Simulation summary

Crystal	Space group	Case	Theory	Remark	Result	experiment
ordered GeS0.6Te0.4	Immm, no. 71	-	HSE06	-	computed smallest direct gap 0.159 eV	-
C14H14B2N2O12Pt	P-1, no. 2	under 6 GPa pressure	DSH	-	computed smallest direct gap 4.408 eV	-
C14H14Br2N2OZn	P-1, no. 2	-	DD-RSH-CAM	-	computed smallest direct gap 4.420 eV	-
Ba5P4	Cmce	-	HSE06	-	computed smallest direct gap 1.813 eV	-
MgCd2Hg2S5 (magnesium cadmium mercury sulfide)	R3m, no. 160	under 8 GPa pressure	HSE06	-	computed smallest direct gap 1.627 eV	-
Cs2AuH5 (cesium gold hydride)	I4mm, no. 107	under biaxial strain of -3% in the (001) plane, other dimensions fixed	HSE06	-	computed smallest direct gap 2.208 eV; hole mass (harmonic mean over directions) 1.284 m_e; energy relative to the unstrained cell 3.459 meV/atom; mean in-plane stress, positive in tension -0.833 GPa	-
LiNbO3-type ZnTiO3	R3c	+2.4% uniaxial strain along [0001]	HSE06	-	computed smallest direct gap 4.669 eV; energy relative to the unstrained cell 3.680 meV/atom; uniaxial stress, positive in tension 5.070 GPa	unstrained ZnTiO3 (R-3): band gap = 3.06 eV
Cu3AgZn2Si2Te8	C2, no. 5	(010)-plane biaxial strain: -0.5%	ωB97X	-	computed smallest direct gap 5.182 eV; median energy of the optical transitions 9.104 eV	-
Cd2ZnS2Se	Cmc2_1, no. 36	-	LDA	-	computed smallest direct gap 1.136 eV	-
LiBGeO4	I-4	+1% biaxial strain in the (110) plane	GW (G₀W₀@PBE)	-	computed smallest direct gap 7.760 eV	-
high quartz (SiO2)	-	-	HSE06	-	computed smallest direct gap 7.699 eV	SiO2 (P42/mnm): optical gap = 8.75 eV (single crystal, 290 K, optical absorption threshold)
ScSiSe3	R-3	+1.5% biaxial strain in the (0001) plane	r2SCANh	-	computed smallest direct gap 2.221 eV	-
K3Na6SbAs2O12	I222	on the lattice of Rb3Na6SbAs2O12	TASK	-	computed smallest direct gap 4.988 eV	-
C6H6IN	P2_1/m, no. 11	-	HISS	-	computed smallest direct gap 5.091 eV; hole mass (harmonic mean over directions) 2.972 m_e	-
Cu2InGaS4 (copper indium gallium sulfide)	I-42m, no. 121	under 6 GPa pressure	PBEsol	-	computed smallest direct gap 0.496 eV	-
Bi2Ge3O9	P63/m	-2.4% biaxial strain in the (11-20) plane	HSE06+D3(BJ)	-	computed smallest direct gap 4.449 eV	-
orthorhombic SiSe2	-	(001)-plane biaxial strain: +1.5%	HSE06@PBE	-	computed smallest direct gap 2.912 eV	-
ordered PbTe0.2Se0.8	C2/m, no. 12	under 3 GPa pressure	HSE06	-	computed smallest direct gap 0.719 eV	-
AuCuO (gold copper oxide)	P2_1/m, no. 11	(100)-plane biaxial strain: -0.5%	HSE06	-	computed smallest direct gap 1.482 eV	-
TlH2N	P21/m	+1.5% biaxial strain in the (001) plane, other dimensions held	B1WC	doubtful: a control may not isolate what it is meant to, or may not be quite as described	computed smallest direct gap 1.885 eV	-
C6H6BrN	P21/m	at 3 GPa	HSE06+D3(BJ)	-	computed smallest direct gap 4.744 eV	-
TlGaF6 (thallium gallium fluoride)	R-3, no. 148	(0001)-plane biaxial strain: +3%	GLLB-SC	-	computed smallest direct gap 5.664 eV	-
LiIn2GaI4 (lithium indium gallium iodide)	P2/m, no. 10	-	MN15	-	computed smallest direct gap 2.393 eV	-
Zn2Sb2O7	C2/m, no. 12	under uniaxial strain of -1.2% in the [001] direction	GW (G₀W₀@HSE06)	-	computed smallest direct gap 4.554 eV	-